Simulation summary

* ω-iron: DFT-r2SCAN density of states within about 0.2 eV of the Fermi level 0.652 states/eV per atom, mean Fermi velocity 4.561 10⁵ m/s, spin polarisation near the Fermi level -59.76 %, largest spin moment on one atom 2.961 μB; vs experiment: Fe (fcc, Fm-3m): ordered moment 0.7 μB (for Fe, metastable fcc phase)
* In₂BiSbTe₆ [Cm]: rVV10 volume 33.9 Å³ per atom
* InCuY₂ [P4/mmm]: DFT-HSE06 density of states within about 0.2 eV of the Fermi level 0.449 states/eV per atom
* Zn₂Mg₃O₅ [R-3m], at a pressure of 2 GPa: DFT-HSE06 calculated band gap 4.80 eV
* Al₂CoLaLi [P4/mmm]: DFT-PBEsol (remark: without LO-TO splitting) highest zone-center phonon 491 cm⁻¹
* La6Sb2BiAs3 [C2]: v2-sregTM calculated band gap 0.00 eV
* In₅As₂Sb₃ [R3m], +0.75% equibiaxial strain in (11-20): DFT-PBEsol lowest optical phonon at the zone centre (negative if imaginary) 25.43 cm⁻¹
* AlSeH [P1]: AFQMC cohesive energy 3.438 eV/atom
* NiIrMo₂ [P4/mmm]: PET-OMAD-S (machine-learned potential) elastic constant C44 167.6 GPa, Poisson's ratio (Hill average) 0.289, longitudinal speed of sound in a polycrystal 5.784 km/s, transverse speed of sound in a polycrystal 3.153 km/s, elastic Debye temperature 437.7 K
* GaAu₃La₂ [Pmm2]: DFT-HSE06 density of states within about 0.2 eV of the Fermi level 0.525 states/eV per atom, shear modulus (Hill average) 26.55 GPa, Young's modulus (Hill average) 71.41 GPa, Poisson's ratio (Hill average) 0.345, longitudinal speed of sound in a polycrystal 3.219 km/s, transverse speed of sound in a polycrystal 1.567 km/s
* sodium tellurite (Na₂TeO₃) [P321]: DFT-PBEsol (remark: without LO-TO splitting) highest zone-center phonon 742 cm⁻¹
* Ba₃OS₂ [P-3m1]: SevenNet-0 (machine-learned potential) (remark: without LO-TO splitting) highest zone-center phonon 273 cm⁻¹
* PtAgCu [P3m1]: DFT-r2SCAN volume 14.7 Å³ per atom
* Ni₅Mo [Cmmm]: HSEsol volume 10.8 Å³ per atom
* In₄CdZn₃Mg₄ [P-43m]: DFT-r2SCAN density of states within about 0.4 eV of the Fermi level 0.336 states/eV per atom, highest zone-centre vibration of the computed cell 216.9 cm⁻¹, energy of mixing from MgZnIn and MgCdIn in the F-43m structure 1.743 meV/atom
* VZn₂AcN₄ [I-42m], uniaxial [001] strain of -1%: r2SCAN+rVV10+SOC energy relative to the unstrained cell 0.370 meV/atom, uniaxial stress, positive in tension -0.923 GPa
* In₂Cu₂Sb [P-3m1]: DFT-HSE06 volume 21.2 Å³ per atom
* Al5P4Sb [I-4]: HISS volume 21.8 Å³ per atom
* AgAuIn2 [P4/mmm], at 10 GPa: HSE12 (remark: without LO-TO splitting) highest zone-center phonon 207 cm⁻¹
* In4Al2NSb3As2 [Pm]: DFT-PBEsol formation energy -0.04 eV per atom
* AlAuS₂ [P4₂/m]: HSE06+D3(BJ) calculated band gap 3.93 eV
* BiLaBa₂O₆ [C2/m], uniaxial [010] strain of -1.5%: PET-OMAD-S+D3(BJ) (machine-learned potential) volume 16.5 Å³ per atom
* Al4PAs2Sb [Pmm2]: DFT-PBEsol bulk modulus 70 GPa
* In₃CuSr [I4mm]: DFT-r2SCAN volume 24.9 Å³ per atom
* Li₂SrTe₂ [I4/mmm]: DFT (LDA) (remark: without LO-TO splitting) highest zone-center phonon 385 cm⁻¹
* scheelite-type scandium vanadate [I4₁/a], -0.75% equibiaxial strain in (001): r2SCANh calculated smallest direct gap 3.746 eV, energy relative to the unstrained cell 1.360 meV/atom, mean in-plane stress, positive in tension -2.844 GPa; vs experiment: unstrained ScVO4 (I41/amd): optical gap 3.49 eV (77 K, lowest band of the luminescence excitation spectrum)
* Bi₂Ga₃CuSe₂ [P-4m2]: r2SCAN+D4 calculated band gap 0.00 eV
* Sn₂Si₂CGe₃ [Amm2], at a pressure of 6 GPa: DFT-r2SCAN density of states within about 0.2 eV of the Fermi level 0.107 states/eV per atom
* AgInI4 [I-4]: DFT-HSE06 calculated band gap 3.19 eV
* Cs₃Br₂Cl [Cmcm]: r2SCAN+D4 volume 46.1 Å³ per atom
* Zn₄La₂SrBaSi₄ [C2/m]: PET-OMat-S (machine-learned potential) shear modulus (Hill average) 42.49 GPa, Young's modulus (Hill average) 102.5 GPa, highest zone-centre vibration of the computed cell 300.9 cm⁻¹, energy of mixing from BaLaZn2Si2 and SrLaZn2Si2 in the P-3m1 structure 4.909 meV/atom, Poisson's ratio (Hill average) 0.206, longitudinal speed of sound in a polycrystal 4.786 km/s
* Co₃Si₂ [R-3m]: DFT (LDA) (remark: doubtful: it includes the strain energy of another functional's geometry) formation energy -0.52 eV per atom